Crystal & Space group & System & Theory & Remark & Result & lab value \\
\hline
PbCaZrSnO6 & F-43m, No. 216 & - & HSE06@PBE & - & calculated band-gap energy 4.82 eV & - \\
Sr2HfLaO6 & Fm-3m, No. 225 & - & SevenNet-l3i5 (machine-learned potential) & - & lowest ω_opt(Γ) (< 0 if imaginary) -191.0 cm-1 & - \\
Ta2Mo2CN3 & P4/mmm, No. 123 & pressure: 8 GPa & DFT (r2SCAN) & - & average volume per atom 10.3 Å³ per atom & - \\
Sr2GaAl2Ge & Pmm2, No. 25 & - & PET-OMat-S (machine-learned potential) & - & B_0 44 GPa & - \\
ordered Hf0.5Zr0.5O2 & I41/a, No. 88 & - & DFT (r2SCAN) & - & average electron effective mass 0.90 m_e & - \\
Cu2PbO2 & C2/c, No. 15 & - & DFT (PBEsol) & - & calculated lowest direct bandgap 0.708 eV & band gap 1.7 eV (powder, optical measurement) \\
Sb2Se2Te & - & nanosheet, biaxial strain ε_∥ = +1.6% & DFT-LDA & doubtful & ionization energy 5.70 eV & - \\
ordered W0.5Mo0.5S2 & P-6m2, No. 187 & +3.6% uniaxial deformation along [0001] & PBE+D3(BJ) & - & lowest ω_opt(Γ) (< 0 if imaginary) 24.84 cm-1; average high-frequency dielectric constant 11.45 & - \\
InBNSb & P3m1 & +1.5% biaxial strain in the (11-20) plane & DFT (PBEsol) & - & electronic DOS g(E_F) 0.169 states/eV per atom; E_strain 4.786 meV/atom; average in-plane stress (σ_xx + σ_yy)/2 (tensile > 0) 2.911 GPa & - \\
InAlO3 & R3, No. 146 & under biaxial strain of +2.25% in the (0001) plane & GLLB-SC & doubtful & hole conductivity effective mass (directional harmonic mean) 3.690 m_e & - \\
AgAlMn2O6 & P4/mmm, No. 123 & - & DFT (PBE) & - & largest atomic spin magnetic moment 2.686 μB & - \\
AuBiTe2 & P3m1, No. 156 & - & WC & - & DOS near E_F (about ±0.2 eV) 0.292 states/eV per atom & - \\